Calculated properties

Q: What does HSE06@PBE give for GeSi2O6 (space group C2)?
A: The computed band gap is 6.30 eV.

Q: What does DFT (r2SCAN) give for CsPbBrCl2 perovskite (space group P4/mmm, no. 123)?
A: The volume is 38.2 Å³/atom.

Q: What does DFT-PBE give for WNb2SnS8 (space group C2/m, no. 12) (with the lattice vectors of WTi2SnS8)?
A: The density of states within about 0.4 eV of the Fermi level is 0.397 states/eV per atom.

Task: estimate the optB88-vdW result for cadmium chloride (space group R-3m, no. 166) (under +3% shear between [1-100] and [0001]) (remark: without LO-TO splitting).
Answer: highest zone-center phonon 225 cm-1

Q: What does DFT-PBEsol give for Sr2WTeO8 (space group I-4, no. 82)?
A: The formation energy is -2.27 eV/atom.

Task: estimate the DFT-PBE result for ordered Sc0.5In0.5N (space group R-3m, no. 166).
Answer: elastic constant C13 86.54 GPa, elastic constant C33 353.2 GPa and elastic constant C44 92.92 GPa

Q: What does DFT-PBEsol give for Ge7C (space group P-43m, no. 215)?
A: The lattice constant a is 5.401 Å, the density is 5.485 g/cm³ and the mean distance to the nearest neighbour is 2.224 Å.

Q: What does revPBE+D3(BJ) give for Mg5ZnO6 (space group C2/m) (-0.75% biaxial strain in the (010) plane)?
A: The electron effective mass is 0.33 m_e.

Q: What does DFT-PBE give for GeZr3O8 (space group Pmm2, no. 25)?
A: The volume is 11.5 Å³/atom.
Experimentally, GeZr3O8 (I-42m) has a volume of 10.91 Å³/atom (diffraction).

Q: What does DFT (r2SCAN) give for ordered Ge1.5Sn1.5N4 (space group P-6, no. 174) (remark: doubtful)?
A: The hole mass (harmonic mean over directions) is 1.739 m_e.

Q: What does SCAN give for aluminum?
A: The elastic constant C44 is 21.61 GPa.
In experiments on it, the C44 is 28 GPa (fcc).

Task: estimate the DFT (r2SCAN) result for TiWC (space group P3m1, no. 156) (+1% equibiaxial strain in (10-10)).
Answer: volume 12.7 Å³/atom